We ran PET-OMAD-S (machine-learned potential) on Al2GaP2As (I4mm, #107) (ε_biax = +0.5% in the (110) plane) and found that its average volume per atom is 17.0 A^3/atom.
When RuPt6Ag3 (P3m1, #156) is calculated with DFT-PBEsol, the average volume per atom is 15.3 A^3/atom.
When Pd3Cu2 (R-3m, #166) is calculated with DFT (LDA), the average volume per atom is 13.0 A^3/atom.
We ran SOGGA on Cs2MgGe (Cmcm) and found that its average volume per atom is 40.1 A^3/atom.
When rock-salt MgS (Fm-3m) is calculated with PET-OMAD-S (machine-learned potential), the average volume per atom is 17.4 A^3/atom. Experiment gives it a volume of 17.61 Å³/atom (diffraction).
When YFe2Ge2 (I4/mmm, #139) (ε_biax = +0.75% in the (001) plane) is calculated with DFT-PBEsol, the average volume per atom is 15.6 A^3/atom.
We ran r2SCAN+SOC on SrMgPd2Zn (I-4m2, #119) and found that its average volume per atom is 20.7 A^3/atom.
We ran hybrid DFT (HSE06) on Nb3In (P4/mmm) and found that its average volume per atom is 18.7 A^3/atom. Experimentally, Nb3In (Pm-3n) has a volume of 18.64 Å³/atom (diffraction).
When Cs3InF6 (I4/mmm) is calculated with DFT (LDA), the average volume per atom is 21.1 A^3/atom.
When La4Zn3 (R-3, #148) is calculated with HISS, the average volume per atom is 28.3 A^3/atom.
When NpGa3 (P4/mmm) is calculated with PET-OMat-S (machine-learned potential) (remark: not the ground state), the average volume per atom is 19.5 A^3/atom.
We ran DFT (r2SCAN) on YNi2B2 (Fddd) (-2% uniaxial strain along [001]) and found that its average volume per atom is 12.2 A^3/atom.
We ran BLYP on Ir2CoZn (C2/m) (spins parallel) (remark: doubtful) and found that its average volume per atom is 14.2 A^3/atom.
When Fe9Al8In4 (P1) is calculated with SevenNet-l3i5 (machine-learned potential), the average volume per atom is 15.0 A^3/atom.
When Y5Sn3N8 (R-3m) is calculated with DFT-PBEsol, the average volume per atom is 14.3 A^3/atom.
When W2C (ditungsten carbide) (Pnma, #62) is calculated with DFT-PBEsol, the average volume per atom is 12.3 A^3/atom.
When TiWMn4 (P-3m1, #164) is calculated with DFT (r2SCAN), the average volume per atom is 12.2 A^3/atom.
When La2NiSb (Pnma, #62) (-1% strain applied along the [001] axis) is calculated with hybrid DFT (HSE06), the average volume per atom is 27.5 A^3/atom.
We ran HSE06+D3 on C7H4BrNSe (P2_1, #4) and found that its average volume per atom is 13.6 A^3/atom.
When CaPbTeO6 (P312, #149) is calculated with hybrid DFT (HSE06), the average volume per atom is 14.0 A^3/atom.
When HfZr7Si8 (Cm) is calculated with DFT-PBEsol, the average volume per atom is 17.2 A^3/atom.
When Ta2GaSe2 (R-3m, #166) (ε_biax = -0.75% in the (0001) plane) is calculated with r2SCAN+D3(BJ), the average volume per atom is 19.3 A^3/atom.
When Si3CO8 (C2, #5) is calculated with r2SCAN+D3(BJ), the average volume per atom is 13.9 A^3/atom.
When C12H12Cl4CuN2 (P-1, #2) is calculated with BEEF-vdW, the average volume per atom is 12.8 A^3/atom. When it is measured, the volume is 11.58 Å³/atom (273 K, diffraction).